MACE-MPA-0 (machine-learned potential) run on HfZrSiGeO8 in I-4m2 finished: second-order elastic constant C44 = 82.10 GPa, highest phonon frequency at q = 0 for the cell used in the calculation = 921.0 1/cm, VRH Poisson's ratio = 0.313, speed of sound (longitudinal, polycrystalline) = 7.241 km s⁻¹, transverse sound velocity v_t of the polycrystalline aggregate = 3.776 km s⁻¹, Debye temperature derived from elastic moduli = 555.3 K
PBEsol+DMFT run on TaMnCoAl in F-43m, pressure: 4.5 GPa finished: largest local d moment surviving at long times in the paramagnet = 0.069 μB, instantaneous d-shell moment (maximum over sites) = 1.704 μB
DFT-PBEsol run on NbPtAl2 in P4/mmm, +1.5% uniaxial strain along [001] (remark: without LO-TO splitting) finished: ω_max(Γ) = 341 1/cm
DFT-HSE06 run on LiBa4AgC2O10 in I-42m finished: formation enthalpy = -2.10 eV atom⁻¹
MACE-MPA-0 (machine-learned potential) run on CdPbTeO6 in P312 finished: mean atomic volume = 14.1 Å^3/atom
r2SCAN+rVV10 run on TiFe4Au in F-43m (remark: doubtful) finished: formation enthalpy = -0.11 eV atom⁻¹
r2SCAN+D3(BJ)-ATM run on delafossite CuGaO2 in R-3m finished: formation enthalpy = -1.52 eV atom⁻¹
DFT-PBEsol run on ZrAuGe2 in P4/nmm (remark: without LO-TO splitting) finished: ω_max(Γ) = 219 1/cm
WC run on orthorhombic potassium niobate, +1.2% biaxial strain parallel to (001) finished: mean atomic volume = 13.1 Å^3/atom [measured: unstrained KNbO3 (Amm2): volume = 12.94 Å³/atom (diffraction)]
DFT-PBEsol run on Sr2ScSbO6 in C2/m finished: mean atomic volume = 12.9 Å^3/atom
HISS+SOC run on CdCuSb2 in Amm2, in the unit cell of AuCuSb2 finished: N(E) within ~0.2 eV of E_F = 0.251 states/eV per atom, mean Fermi speed = 12.51 10⁵ m/s
DFT-PBEsol run on Co3Ag2Cu in C2/m finished: bulk modulus K = 162 GPa
MS2 run on W2TiMoTe8 in P3m1 finished: N(E) within ~0.4 eV of E_F = 0.224 states/eV per atom
DFT-r2SCAN run on TaIr3 in P63/mmc finished: basal-plane resistivity due to electron-phonon scattering at room temperature = 10.65 uOhm cm, ρ_ph(300 K) along c = 7.658 uOhm cm, λ_ep = 0.219, 300 K electron mean free path = 17.16 nm
DFT-PBEsol run on RbAsCl3F in P1, -4.5% biaxial strain in the (001) plane (remark: doubtful) finished: mean atomic volume = 28.7 Å^3/atom
DFT-r2SCAN run on Fr2Mn2BrCl5 in Amm2, under uniaxial strain of +1.6% in the [100] direction (remark: not the ground state) finished: lowest Γ-point phonon frequency excluding acoustic modes (imaginary reported as negative) = 22.78 1/cm
DFT-r2SCAN run on SrInClBr2 in P21/m, -2.4% biaxial strain in the (001) plane finished: longest Sr bond length in the first coordination shell = 3.134 Å, ε_zz (z normal to the (001) plane) = 2.504 %
DFT-HSE06 run on cubic triniobium tin finished: N(E) within ~0.2 eV of E_F = 1.181 states/eV per atom
MACE-MPA-0 (machine-learned potential) run on LaScNi2Sn2 in P-3m1, +0.75% shear deformation between [11-20] and [0001] finished: energy relative to the unstrained structure = 0.144 meV atom⁻¹, shear stress τ = 0.295 GPa
HSE06+D3(BJ) run on SiS in Cmc21, +1% biaxial strain in the (010) plane (remark: doubtful) finished: theoretical min. direct gap = 0.774 eV
SevenNet-l3i5+D3(BJ) (machine-learned potential) run on Rb4AuI2Cl in P2/m finished: mean atomic volume = 43.6 Å^3/atom
DFT-PBEsol run on Ca2HfTaSb4 in P2/m finished: Debye temperature derived from elastic moduli = 235.3 K
DFT-r2SCAN run on Si2S3O in C2 finished: mean atomic volume = 20.6 Å^3/atom
DFT-PBEsol run on Sr3As2 (strontium arsenide) in P-3m1 (remark: doubtful) finished: low-frequency dielectric constant = 17.7